{"formula": "Ca2La4Pd5Pt", "sg": "I4/mmm", "xc": "HISS", "electronic DOS in a window of about ±0.4 eV centered on the Fermi energy [states/eV per atom]": 0.465, "enthalpy of mixing ΔH_mix from the P4/mmm end members CaLa2Pd3 and CaLa2Pt3 [meV per atom]": -12.11}
{"formula": "KCa2InI6", "sg": "R3", "xc": "DD-r2SCANH", "computed VBM–CBM gap [eV]": 4.9}
{"formula": "PtNiSe4", "sg": "P2/m", "xc": "rVV10", "lowest zone-centre optic mode frequency (negative when imaginary) [cm^-1]": 97.18}
{"formula": "ordered Sn0.5Ge0.5", "sg": "I2_12_12_1", "xc": "mBEEF", "computed VBM–CBM gap [eV]": 0.0}
{"formula": "Au3TaSSe3", "sg": "R3m", "xc": "DFT-r2SCAN", "remark": "without LO-TO splitting", "highest optical phonon frequency at Γ [cm^-1]": 365}
{"formula": "Cd6Se5S", "sg": "P31m", "xc": "DFT-HSE06", "computed VBM–CBM gap [eV]": 1.7}
{"formula": "Au2SiS3", "sg": "Cmc21", "xc": "r2SCAN+D3(BJ)-ATM", "computed E_g^dir [eV]": 1.908}
{"formula": "Ba3Sc4O9", "sg": "R-3", "xc": "MACE-MPA-0 (machine-learned potential)", "cell volume per atom [Å³/atom]": 15}
{"formula": "In2GaAlSbP3", "sg": "Pm", "xc": "TASK", "harmonic mean of the directional hole effective masses [mₑ]": 0.237}
{"formula": "FeNiP", "sg": "P-62m", "case": "+1.8% shear strain between [11-20] and [0001]", "xc": "DFT-PBEsol", "remark": "without LO-TO splitting", "highest optical phonon frequency at Γ [cm^-1]": 446}
{"formula": "Tl2BaSn2Te4", "sg": "C2/m", "xc": "DFT-r2SCAN", "lowest zone-centre optic mode frequency (negative when imaginary) [cm^-1]": 18.73}
{"formula": "SrZrNi2", "sg": "P4/mmm", "xc": "DFT-HSE06", "computed VBM–CBM gap [eV]": 0.0}
{"formula": "TiSnS3Se", "sg": "C2/m", "xc": "DFT-HSE06", "remark": "doubtful", "computed E_g^dir [eV]": 0.383}
{"formula": "HfNi2Si2", "sg": "I4/mmm", "xc": "r2SCAN+rVV10", "electronic DOS in a window of about ±0.2 eV centered on the Fermi energy [states/eV per atom]": 0.495}
{"formula": "CsB3S5", "sg": "P1", "xc": "r2SCAN+SOC", "E_form [eV/atom]": -0.8}
{"formula": "IrO2", "sg": "P42/mnm", "xc": "optB88-vdW", "cell volume per atom [Å³/atom]": 11, "measured": "volume 10.68 Å³/atom (diffraction)"}
{"formula": "Sc2WC2", "sg": "C2/c", "xc": "DFT-PBEsol", "Θ_D (elastic) [K]": 541.4}
{"formula": "Ti3Nb3Ir2", "sg": "Pmm2", "xc": "DFT-r2SCAN", "electronic DOS in a window of about ±0.2 eV centered on the Fermi energy [states/eV per atom]": 0.832}
{"formula": "chalcopyrite CuBS2", "case": "-1% uniaxial strain along [110]", "xc": "DFT-PBEsol", "static dielectric constant κ": 10}
{"formula": "Bi2O2S", "sg": "P-3m1", "xc": "PET-OMat-S+D3(BJ) (machine-learned potential)", "cell volume per atom [Å³/atom]": 18}
{"formula": "CaPb2SnTe4", "sg": "P4/mmm", "case": "on the lattice of SrPb2SnTe4", "xc": "DFT-HSE06", "computed E_g^dir [eV]": 1.265}
{"formula": "ZnTl2SnAs4", "sg": "I-42m", "xc": "DFT-HSE06", "computed VBM–CBM gap [eV]": 0.0}
{"formula": "MnAu7", "sg": "I4/mmm", "xc": "PBEsol+DMFT", "largest long-lived d-shell local moment in the paramagnetic state [μB]": 3.902, "max. instantaneous d moment [μB]": 3.970}
{"formula": "Cd4S2SeTe", "sg": "P3m1", "xc": "BEEF-vdW", "remark": "without LO-TO splitting", "highest optical phonon frequency at Γ [cm^-1]": 269}
{"formula": "Ta2NbV3Mn6", "sg": "Cmmm", "case": "+2% biaxial strain in the (010) plane", "xc": "DFT-r2SCAN", "lattice constant a [angstrom]": 4.262, "cell parameter along the b axis [angstrom]": 12.33, "lattice parameter c [angstrom]": 6.033, "mass density [g cm⁻³]": 9.817, "average distance from each atom to its closest neighbor [angstrom]": 2.524, "minimum first-shell coordination distance d_min of V [angstrom]": 2.499}
{"formula": "Sr3PBr3", "sg": "Pm-3m", "xc": "PET-OMAD-S (machine-learned potential)", "cell volume per atom [Å³/atom]": 33}
{"formula": "HfZr3S3Se5", "sg": "P3m1", "xc": "HSE06+D3(BJ)", "computed VBM–CBM gap [eV]": 0.8}
{"formula": "Pt3SSe2Te3", "sg": "P3m1", "case": "+2% uniaxial strain along [1-100]", "xc": "rVV10", "remark": "without LO-TO splitting", "highest optical phonon frequency at Γ [cm^-1]": 252}
{"formula": "Ag2InGaO4", "sg": "P-3m1", "xc": "DFT-PBEsol", "remark": "doubtful", "static dielectric constant κ": 11}
{"formula": "ordered V3Al0.5Ga0.5", "sg": "Pm-3", "case": "on the lattice of V6AlSn", "xc": "DFT-HSE06", "electronic DOS in a window of about ±0.2 eV centered on the Fermi energy [states/eV per atom]": 0.639, "DOS spin polarization near E_F [%]": -66.28, "highest spin moment of any atom [μB]": 0.565}
{"formula": "Cd2Mg3ZnTe6", "sg": "P1", "xc": "r2SCAN0", "computed VBM–CBM gap [eV]": 3.4}
{"formula": "MgCuF4", "sg": "P2_1/c", "xc": "SevenNet-l3i5 (machine-learned potential)", "remark": "without LO-TO splitting", "highest optical phonon frequency at Γ [cm^-1]": 494}